First-principles data

* triclinic Rh2Ge3Te3 [P-1]: r2SCAN+rVV10 cell volume per atom 22.7 Å^3/atom
* monoclinic Sb2P9 [C2/c]: vdW-DF3-opt2 cell volume per atom 24.0 Å^3/atom
* Li3N [P63/m]: r²SCAN cell volume per atom 10.3 Å^3/atom [measured: Li3N (P6/mmm): volume 11.36 Å³/atom (diffraction)]
* tetragonal Ti3WGe4Sb4 [P4mm]: r²SCAN cell volume per atom 18.5 Å^3/atom
* triclinic Co8AlTi3TcSi16O51 [P1]: r2SCAN+U+rVV10 cell volume per atom 14.9 Å^3/atom
* Hf3WMo(PO4)6 [R3]: r2SCANh cell volume per atom 13.7 Å^3/atom
* monoclinic ZrNb2O7 [C2/c]: r²SCAN cell volume per atom 12.4 Å^3/atom
* CdSnBr4 [C2/m]: r2SCAN+rVV10 cell volume per atom 31.4 Å^3/atom
* monoclinic Li2ZnGeS4 [Pc]: HSE cell volume per atom 20.2 Å^3/atom [measured: volume 19.84 Å³/atom (296 K, diffraction)]
* cubic CoPt7 [Fm-3m]: r²SCAN cell volume per atom 14.9 Å^3/atom
* orthorhombic La3AsN [Cmcm]: r²SCAN cell volume per atom 25.1 Å^3/atom
* Bi2TeO6 [P212121]: HSEsol cell volume per atom 14.8 Å^3/atom
* monoclinic LiCa3Zn(PO4)3 [Cc]: r²SCAN cell volume per atom 12.0 Å^3/atom
* CsRbBa2Hf2Ta2O12 [P-4m2]: r²SCAN cell volume per atom 14.1 Å^3/atom
* monoclinic Fe3CoB8 [Pm]: r²SCAN cell volume per atom 7.1 Å^3/atom
* tetragonal CsPt4Si4 [I4/m]: r²SCAN cell volume per atom 19.2 Å^3/atom
* Cd2Zr3O8 [C2/m]: r²SCAN cell volume per atom 14.2 Å^3/atom
* BeZnSn2As4 [I-4]: r²SCAN cell volume per atom 23.7 Å^3/atom
* orthorhombic La2BiTaO7 [Cmcm]: r2SCAN+rVV10 cell volume per atom 14.9 Å^3/atom
* Ba10CoMo9O40 [I-4]: r2SCAN+U cell volume per atom 16.7 Å^3/atom
* tetragonal Ta7Se2S [P4/nmm]: r2SCAN+rVV10 cell volume per atom 18.2 Å^3/atom
* tetragonal Cu2FeI4 [I-4]: r2SCAN+rVV10 cell volume per atom 30.3 Å^3/atom
* monoclinic Mg10Mn3O16 [C2/m]: r2SCANh cell volume per atom 9.9 Å^3/atom
* trigonal Na5Nb8O16 [P-3m1]: r²SCAN cell volume per atom 12.3 Å^3/atom
* NbMnCo2 [Fm-3m]: r²SCAN cell volume per atom 13.3 Å^3/atom
* fergusonite lanthanum niobate [C2/c]: r2SCAN+rVV10 cell volume per atom 13.8 Å^3/atom [measured: volume 13.85 Å³/atom (diffraction)]
* hexagonal BaAc2Al2TiO9 [P63/mmc]: r²SCAN cell volume per atom 12.1 Å^3/atom
* monoclinic Na3LuBi2Te6 [C2/m]: r2SCAN+rVV10 cell volume per atom 31.6 Å^3/atom
* cubic Co6InSnC2 [Fm-3m]: r²SCAN cell volume per atom 11.2 Å^3/atom
* CuScTi11O24 [P-1]: r2SCAN+U cell volume per atom 11.5 Å^3/atom
* orthorhombic Li3Ta8Ir8Al3Sn5 [Pmm2]: GGA-PBEsol cell volume per atom 17.2 Å^3/atom
* tellurite (tellurium dioxide): HSE06+D3 cell volume per atom 15.0 Å^3/atom [measured: volume 15.36 Å³/atom (diffraction)]